Calculated properties

| Crystal | Space group | Case | Functional | Remark | Result | experiment |
|---|---|---|---|---|---|---|
| KGa6 | Pm-3m | - | hybrid DFT (HSE06) | - | theoretical band-gap energy 0.00 eV | - |
| hexagonal In2 Mg1 P2 | P6<sub>3</sub>/mmc | - | DFT (r2SCAN) | - | volume 22.8 Å³/atom | - |
| stannite-type Cu2ZnGeS4 | - | +4.5% shear strain between [001] and [100] | hybrid DFT (HSE06) | - | photon energy at which the absorption coefficient reaches 10 μm⁻¹ 2.511 eV; reflectance R at λ = 589 nm 24.85 %; index of refraction n for 589 nm light 2.974; optical extinction coefficient at a wavelength of 589 nm 0.191; index of refraction n for 193 nm light 2.579; optical extinction coefficient at a wavelength of 193 nm 1.437 | unstrained Cu2ZnGeS4 (I-4): refractive index 2.65 (at 886 nm, variable-angle spectroscopic ellipsometry) |
| orthorhombic Pd1 Y1 | Cmcm | - | DFT (r2SCAN) | - | average DOS within approximately ±0.2 eV of the Fermi level 0.652 states/eV per atom; mean Fermi velocity ⟨v<sub>F</sub>⟩ 4.956 10⁵ m/s; Voigt–Reuss–Hill shear modulus 28.10 GPa; VRH-averaged elastic modulus E 76.27 GPa; Hill-averaged Poisson ratio 0.357; v<sub>L</sub> (polycrystal) 4.167 km/s | - |
| tetragonal Al2 La1 Lu1 O6 | P4/mmm | under an applied pressure of 6 GPa | DFT (PBEsol) | - | m<sub>e</sub>* 0.47 m_0 | - |
| tetragonal Co2 Pt1 W1 | P4/mmm | - | r²SCAN-L | doubtful: the average over energy may be far from the value at the Fermi level itself, and can even change the other way | average DOS within approximately ±0.2 eV of the Fermi level 0.897 states/eV per atom | - |
| SrTiF6 | R-3m | - | DFT (r2SCAN) | - | m<sub>e</sub>* 5.05 m_0 | - |
| monoclinic Sn1 Te4 Y4 | C2/m | - | DFT (r2SCAN) | - | shortest Y–neighbor distance in the first coordination shell 3.058 Å; longest Y bond length in the first coordination shell 3.147 Å | - |
| WO2 | I41/amd | - | hybrid DFT (HSE06) | - | average DOS within approximately ±0.2 eV of the Fermi level 0.206 states/eV per atom | - |
| CsIF6 | R-3m | - | DFT (r2SCAN) | - | median optical transition energy E<sub>med</sub> 8.685 eV | - |
| tetragonal Au1 Co1 Ti2 | P4/mmm | - | optB88-vdW | - | net spin moment 0.20 μ_B/atom | - |
| monoclinic Hg1 Pb1 S1 Se1 | P2/m | - | hybrid DFT (HSE06) | - | average DOS within approximately ±0.2 eV of the Fermi level 0.152 states/eV per atom | - |
| rhombohedral Ag2 Au1 Ga6 Ni3 Pd3 | R3 | - | TM | doubtful: it includes the strain energy of another functional's geometry | enthalpy of formation -0.29 eV per atom | - |
| monoclinic Se2 Te2 Y3 | C2/m | - | DFT (r2SCAN) | - | Debye temperature (elastic) 250.4 K | - |
| tetragonal Fe3 Mn1 Ni3 Pt1 | P-4m2 | - | PET-OMat-S (machine-learned potential) | - | volume 11.2 Å³/atom | - |
| triclinic Al3 Co3 Li3 Nb2 Ta1 | P1 | - | SevenNet-0 (machine-learned potential) | - | Voigt–Reuss–Hill shear modulus 28.88 GPa; VRH-averaged elastic modulus E 80.97 GPa; highest Γ-point phonon frequency of the simulation cell 542.7 1/cm; total energy with respect to the Imm2 configuration with 100% unlike-atom pairs 27.71 meV/atom; Hill-averaged Poisson ratio 0.402; v<sub>L</sub> (polycrystal) 5.179 km/s | - |